formula	space group	case	method	remark	result	measured
ordered Zr₀.₆₂₅Ti₀.₃₇₅N	No. 123	-	SevenNet-0 (machine-learned potential)	-	bulk modulus 282 GPa	-
RbKAlF5	Pmmm	neutral Al vacancy, 32-atom cell, from the pure elements	PBEsol	-	formation energy 16.95 eV	-
Hf3Zr2S4Se6	Cm	sheet, 1 layer	EV93	-	calculated smallest direct gap 0.890 eV	-
V8Ir	I4/mmm	(100) surface, 17.8 Å film	HSEsol	doubtful: it includes the strain energy of another functional's geometry	surface energy 3.37 J/m²	-
ordered Cs₁.₅Rb₀.₅KSb	No. 156	Ca dopant on a K site (Ca_K) (site 1 of 2), 1 of 8 replaced	r2SCAN	doubtful: the moment doesn't fit the electron count, so bands are partly filled on this k-mesh	net spin moment of the cell 0.750 μB; largest spin moment on one atom 0.098 μB	-
YCo₄Ni₈	No. 12	-	MS-B86bl	-	density of states within about 0.4 eV of the Fermi level 0.870 states/eV per atom; spin polarisation near the Fermi level -58.35 %; largest spin moment on one atom 1.657 μB	-
Ac2MnO2Se2	P-1	neutral Se interstitial, 28-atom cell	r2SCAN+rVV10	-	net spin moment of the cell 0.000 μB; largest spin moment on one atom 4.154 μB	-
TiPt2Al4	R-3m	(10-11) surface, 10.9 Å film	PBEsol+SOC	-	work function 4.56 eV	-
TiRuRhAl(110) surface	No. 216	10.6 Å thick film	r2SCAN-L	-	density of states within about 0.2 eV of the Fermi level 0.499 states/eV per atom	-
VIn₂AlO₆	No. 146	-	HISS	-	calculated widest gap near the Fermi level 3.794 eV; calculated gap between filled and empty levels 3.794 eV; largest spin moment on one atom 1.666 μB	-
HfNbSn2S8	-	sheet	r2SCAN+D3(BJ)-ATM	-	work function 5.75 eV	-
Ir8Pd	I4/mmm	(001) surface, 5.7 Å film	r2SCAN	-	surface energy 2.94 J/m²	-
Zr₅TaC₂N₄	No. 187	neutral N vacancy (V_N) (6-fold site), 48-atom cell, chemical potentials of the pure elements	HSE06	doubtful: it includes the strain energy of another functional's geometry	formation energy 3.09 eV	-
Nb3S4	P63/m	Ir substituting for Nb, 1 in 12	PBEsol	-	density of states within about 0.4 eV of the Fermi level 0.420 states/eV per atom	-
ordered Hf₀.₆Ti₀.₄Se₁.₈Te₀.₂	No. 156	neutral Te-on-Ti antisite defect (Te_Ti) (next to 6 Se), 45-atom cell, chemical potentials of the pure elements	r2SCAN+SOC	doubtful: it includes the strain energy of another functional's geometry	formation energy 4.08 eV	-
B2 MnPd	Pm-3m	Co substituting for Pd, 1 in 16	PBEsol	-	lattice constant a 3.036 Å; mean distance from the doped site to its 8 nearest neighbours 2.542 Å; change in volume per atom -1.419 %	-
Ag₂H₂OFI	No. 4	S dopant on a F site (S_F), 1 of 4 replaced	mTASK	-	calculated widest gap near the Fermi level 1.904 eV; calculated gap between filled and empty levels 0.554 eV	-
rock-salt KBr	Fm-3m	(001) surface, 9.8 Å film	PBEsol	-	electron affinity 1.60 eV	KBr (Fm-3m): electron affinity 0.9 eV (published photoelectric threshold minus luminescence-excitation gap)
Ta₆Nb₅(100) surface	No. 12	11.7 Å thick film	HSE06	-	work function 3.44 eV	-
Ca₂RhIr₃Sn₄	No. 115	neutral Ir vacancy (V_Ir) (4-fold site), 30-atom supercell	HISS	-	density of states within about 0.4 eV of the Fermi level 0.364 states/eV per atom	-
HfZrAg(110) surface	No. 123	4.5 Å thick film	LDA	-	work function 3.64 eV	-
MnWO₄	No. 63	neutral W interstitial (Wᵢ), 36-atom cell, chemical potentials of the pure elements	HSE06	not the ground state; doubtful: it includes the strain energy of another functional's geometry	formation energy 5.60 eV	-
MgZrNb₂O₈	No. 3	vanadium dopant on a Zr site, 1 of 4 replaced	Hartree-Fock	-	net spin moment of the cell 1 μB; largest spin moment on one atom 0.915 μB	-
InCuGa₂O₄	No. 2	Br dopant on an O site (Br_O) (site 2 of 4), 1 of 16 replaced	MACE-MPA-0 (machine-learned potential)	-	substitution energy 2.07 eV	-
CaPdIn₂(001) surface	No. 63	7.7 Å thick film	r2SCAN+SOC	-	calculated band gap 0.00 eV	-
Co2Ge3O8	C2/m	-	r2SCAN+rVV10	doubtful	electron effective mass 1.51 electron masses	-
HfPt₂NiSi₄	No. 6	neutral Pt vacancy (V_Pt) (10-fold site), 32-atom supercell	optB88-vdW	-	density of states within about 0.4 eV of the Fermi level 0.377 states/eV per atom	-
ZrCuGe	No. 62	Sc dopant on a Zr site (Sc_Zr), 1 of 8 replaced	r2SCAN	-	lattice constant a 6.555 Å; lattice constant b 4.003 Å; lattice constant c 7.373 Å; mean distance from the doped site to its 16 nearest neighbours 3.073 Å; change in volume per atom 0.061 %	-
Ca5Pd2	P-1	Zr substituting for Ca (4-fold site), 1 in 20	r2SCAN	-	substitution energy 0.83 eV	-
VSbO₅	No. 15	neutral vanadium vacancy (Vac_V), 28-atom cell, chemical potentials of the pure elements	N12	doubtful: it includes the strain energy of another functional's geometry	formation energy 12.69 eV	-
FePtNi2	I4/mmm	neutral Fe-on-Ni antisite, 32-atom cell	r2SCAN	-	mean outward shift of the defect site's first shell of neighbours 0.015 Å; largest shift of a host atom 0.058 Å	-
Zr2CrN3	Immm	(001) surface, 9.3 Å film	optPBE-vdW	-	density of states within about 0.2 eV of the Fermi level 0.353 states/eV per atom; spin polarisation near the Fermi level 9.38 %; largest spin moment on one atom 2.577 μB	-